## rhombohedral Hg₄Mg₃Se₂Te₅ (space group #160)
LDA results
remark: doubtful: it includes the strain energy of another functional's geometry
energy of formation: -0.47 eV/atom

## trigonal MgPt₃Ag₂ (space group #164)
r2SCAN results
volume: 16.0 Å³/atom

## SnGe (space group F-43m)
PBEsol+SOC results
density of states within about 0.4 eV of the Fermi level: 0.069 states/eV per atom
energy of mixing from Ge and Sn in the Fd-3m structure: 26.31 meV/atom

## Ta2C (space group Fd-3m)
HSE06 results
density of states within about 0.4 eV of the Fermi level: 0.594 states/eV per atom

## tetragonal Na₂GaAlO₄ (space group #82)
PBEsol results
static permittivity: 7.1

## Fr2AgGaF6 (space group Fm-3m), -0.75% biaxial strain in the (111) plane
HSE06 results
volume: 18.1 Å³/atom

## orthorhombic calcium metagermanate perovskite, -0.75% biaxial strain in the (100) plane
r²SCAN+D3(BJ) results
static permittivity: 16.4
observed: CaGeO3 (perovskite, Pnma): static permittivity = 25 (approximate, decompressed high-pressure phase, infrared reflectivity)

## orthorhombic ordered Na₀.₈K₀.₂I (space group #71)
r2SCAN results
mean electron mass: 0.30 m_e

## orthorhombic B₆N₅P (space group #25)
HSE06 results
theoretical smallest direct gap: 1.347 eV

## HfNbMo3 (space group R3m)
r2SCAN results
resistivity times mean free path, ρλ (along c): 10.79 10⁻¹⁶ Ω m²

## tetragonal ZrInAl₂ (space group #119)
HSE06 results
elastic Debye temperature: 456.9 K

## trigonal PbSi₂CGe₂ (space group #156), +3% biaxial strain in the (11-20) plane
mBEEF results
volume: 21.2 Å³/atom

## orthorhombic MgCu₅ (space group #65)
EAM (force field) results
remark: doubtful: it relaxed to a cell whose proportions differ from the given one's by over 8%
lowest optical phonon at the zone centre (negative if imaginary): 48.40 cm⁻¹

## monoclinic WTlOI₂Br₂ (space group #12)
HISS results
density of states within about 0.4 eV of the Fermi level: 0.333 states/eV per atom

## BeCd2Se3 (space group Cc)
TASK results
mean electron mass: 0.19 m_e

## orthorhombic Hf₂NbNi₆Ga₃ (space group #71)
r2SCAN results
energy of formation: -0.49 eV/atom

## Mg2LiNi (space group P4/mmm)
PET-OMat-S (machine-learned potential) results
energy of formation: -0.07 eV/atom

## tetragonal Co₂Ni₂GePb (space group #99)
LDA results
density of states within about 0.2 eV of the Fermi level: 1.229 states/eV per atom
spin polarisation near the Fermi level: -50.50 %
largest spin moment on one atom: 0.770 μB

## tetragonal CaNi₂Si₂N (space group #139)
MS-PBEl results
density of states within about 0.2 eV of the Fermi level: 0.315 states/eV per atom

## rhombohedral TiV₃O₆ (space group #146)
PET-OMat-S (machine-learned potential) results
transverse speed of sound in a polycrystal: 3.849 km/s
elastic Debye temperature: 581.8 K

## LiNbO3-type zinc metatitanate, +0.8% uniaxial strain along [1-100]
PET-MAD-S 1.6 (machine-learned potential) results
energy relative to the unstrained cell: 0.494 meV/atom
uniaxial stress, positive in tension: 1.841 GPa

## Cs2PuCl6 (space group P-3m1)
r2SCAN results
volume: 33.1 Å³/atom
observed: volume = 32.26 Å³/atom (diffraction)

## monoclinic Zr₂CuPdAl₂ (space group #12)
PBEsol results
remark: doubtful: the cells may be in different spin or electronic states, so their differences needn't come from the stated change
energy of mixing from ZrCuAl and ZrPdAl in the Imma structure: 1.846 meV/atom

## monoclinic BaSrScSbO₆ (space group #8)
PBEsol results
remark: without LO-TO splitting
top optical phonon: 754 cm-1